Simulation summary

We ran DFT (r2SCAN) on YInSe2 (space group R-3m, rhombohedral) and found that its formation enthalpy is -1.52 eV atom⁻¹. When ordered Mg0.5Cd0.5CuO2 (space group R3m, rhombohedral) is calculated with WC (remark: doubtful: the run may have ended in a false, metastable or unconverged electronic or spin state), the density of electronic states g(E) within roughly 0.2 eV on either side of the Fermi level is 0.736 states/eV per atom and the max. atomic spin moment ms is 0.001 μ_B. We ran DFT-LDA on rhombohedral perovskite LaAlO3 and found that its calculated smallest valence-to-conduction band gap at the same k-point is 3.859 eV. Experimentally, LaAlO3 (R-3c) has a band gap of 5.6 eV (single crystal, optical measurement). When Ti4AuSiC2 (space group P-6m2, hexagonal) is calculated with DFT-LDA, the density of electronic states g(E) within roughly 0.2 eV on either side of the Fermi level is 0.590 states/eV per atom. We ran DFT (PBEsol) on MgTi2Pt2 (space group Immm, orthorhombic) and found that its density of electronic states g(E) within roughly 0.2 eV on either side of the Fermi level is 0.897 states/eV per atom, its electron spin polarization in an energy window around EF is 38.27 %, its Hill shear modulus is 46.83 GPa, its VRH-averaged elastic modulus E is 127.5 GPa, its max. atomic spin moment ms is 0.320 μ_B and its ħω_p (directional average) is 3.364 eV. We ran CHGNet 0.3.0 (machine-learned potential) on ordered K0.5Li0.5CuBr2 (space group I222, orthorhombic) and found that its lowest zone-center optical phonon frequency (negative if imaginary) is -30.45 cm^-1. We ran DFT (r2SCAN) on CrIr2 (space group Fmmm, orthorhombic) and found that its density of electronic states g(E) within roughly 0.4 eV on either side of the Fermi level is 0.907 states/eV per atom and its frequency of the highest optical mode at Γ in the computed cell is 274.7 cm^-1. We ran AM05 on TiAu2Cu (space group P4/mmm, tetragonal) and found that its volume is 15.2 Å³ per atom. We ran DFT (PBEsol) on Cu2BeSiS3Se (space group Cm, monoclinic) and found that its formation enthalpy is -0.57 eV atom⁻¹. When SrMgPdSnGe (space group C2221, orthorhombic) is calculated with DFT (PBEsol), the density of electronic states g(E) within roughly 0.4 eV on either side of the Fermi level is 0.406 states/eV per atom, the Hill shear modulus is 27.87 GPa, the VRH-averaged elastic modulus E is 73.07 GPa, the frequency of the highest optical mode at Γ in the computed cell is 289.1 cm^-1, the ΔH_mix relative to SrMgPdGe2 (I-4m2) and SrMgPdSn2 (I-4m2) is 4.153 meV per atom and the Poisson's ratio (Voigt–Reuss–Hill average) is 0.311. We ran RS-DDH on PH2F3 (space group Cmcm, orthorhombic) (external pressure of 2 GPa) and found that its calculated smallest valence-to-conduction band gap at the same k-point is 11.43 eV. We ran WC on ZnAg (space group P4/nmm, tetragonal) (remark: doubtful) and found that its mean Fermi velocity ⟨vF⟩ is 11.34 10⁵ m/s. When Pb3CdSnS5 (space group R3m, rhombohedral) (-0.5% strain applied along the [0001] axis) is calculated with RS-DDH, the calculated energy gap is 0.63 eV. When Cd4Zn2STe5 (space group P3m1, trigonal) is calculated with DFT (r2SCAN), the volume is 31.4 Å³ per atom. We ran rMS-RPBEl on Zr4TiCu (space group P4/mmm, tetragonal) and found that its calculated energy gap is 0.00 eV. We ran PET-OMAD-S (machine-learned potential) on MoVSi2 (space group P2/m, monoclinic) and found that its volume is 13.3 Å³ per atom. We ran DFT-LDA on Ga2Al2BP5 (space group R3m, rhombohedral) (remark: doubtful: it includes the strain energy of another functional's geometry) and found that its formation enthalpy is -0.33 eV atom⁻¹. We ran DFT (PBEsol) on CuAl3P2Se2 (space group P-4m2, tetragonal) (remark: doubtful) and found that its direction-averaged optical dielectric constant is 8.300 and its isotropically averaged refractive index n(λ → ∞) is 2.881. We ran DFT (r2SCAN) on BaTaNbO6 (space group Cm, monoclinic) (+0.75% strain applied along the [001] axis) and found that its lattice parameter along the a axis is 9.920 angstrom, its unit cell dimension b is 3.902 angstrom, its c lattice constant is 7.920 angstrom, its crystallographic density Dx is 5.938 g/cm³, its mean nearest-neighbour distance is 1.962 angstrom and its minimum first-shell coordination distance d_min of Ba is 2.652 angstrom. We ran DFT (PBEsol) on Sr4Sb2O (space group I4mm, tetragonal) (uniaxial [001] strain of +2%, laterally clamped) and found that its mean nearest-neighbour distance is 2.858 angstrom, its minimum first-shell coordination distance d_min of O is 2.472 angstrom and its longest O–X distance (X = first-shell neighbor) is 2.592 angstrom. When HfCuGe (space group P63/mmc, hexagonal) is calculated with hybrid DFT (HSE06), the density of electronic states g(E) within roughly 0.2 eV on either side of the Fermi level is 0.297 states/eV per atom. When NaPS2 (space group Cc) is calculated with DFT (PBEsol), the static relative permittivity is 7.7. When Ta2Fe (space group P-3m1, trigonal) (external pressure of 2.5 GPa) is calculated with DFT (PBEsol) (remark: without LO-TO splitting), the top zone-centre optical mode is 224 cm^-1. When ScI3 (space group R-3, rhombohedral) (-3% isotropic strain within the (0001) plane) is calculated with r²SCAN+D3(BJ), the lattice parameter along the a axis is 6.974 angstrom, the c lattice constant is 20.75 angstrom, the crystallographic density Dx is 4.851 g/cm³, the mean nearest-neighbour distance is 2.864 angstrom, the minimum first-shell coordination distance d_min of I is 2.864 angstrom and the longest I–X distance (X = first-shell neighbor) is 2.864 angstrom. As measured, unstrained ScI3 (BiI3 type, R-3) has a = 7.149, c = 20.401 Å. As measured, unstrained ScI3 (R-3) has a density of 4.7 g/cm³. When AlBNAs (space group Pmm2, orthorhombic) (with the lattice vectors of AlBNP) is calculated with DFT (PBEsol), the density of electronic states g(E) within roughly 0.2 eV on either side of the Fermi level is 0.173 states/eV per atom and the mean Fermi velocity ⟨vF⟩ is 8.616 10⁵ m/s. We ran MS-PBEl on BaZrAs2 (space group P63/mmc, hexagonal) and found that its density of electronic states g(E) within roughly 0.2 eV on either side of the Fermi level is 0.176 states/eV per atom. When LiTiPdTl (space group F-43m, cubic) is calculated with DFT (PBEsol), the bulk elastic modulus is 115 GPa. When CaCd2Ag2 (space group I4/mmm) is calculated with MS2, the density of electronic states g(E) within roughly 0.2 eV on either side of the Fermi level is 0.445 states/eV per atom. We ran HISS on infinite-layer SrCuO2 (space group P4/mmm, tetragonal) and found that its density of electronic states g(E) within roughly 0.2 eV on either side of the Fermi level is 0.135 states/eV per atom. When ordered K1.5Na0.5N2I (space group Cm, monoclinic) is calculated with hybrid DFT (HSE06), the density of electronic states g(E) within roughly 0.2 eV on either side of the Fermi level is 0.344 states/eV per atom. When InGaS2 (space group Pmn21) (-1.6% uniaxial strain along [010]) is calculated with DFT (PBEsol) (remark: doubtful: it relaxed to a cell whose proportions differ from the given one's by over 8%), the calculated energy gap is 1.46 eV. When MgPdTe (space group F-43m, cubic) is calculated with PET-OMat-S (machine-learned potential), the longitudinal sound velocity vl (polycrystalline) is 3.732 km/s, the transverse wave speed cT in a polycrystalline solid is 1.421 km/s and the θD from the mean sound velocity is 171.4 K.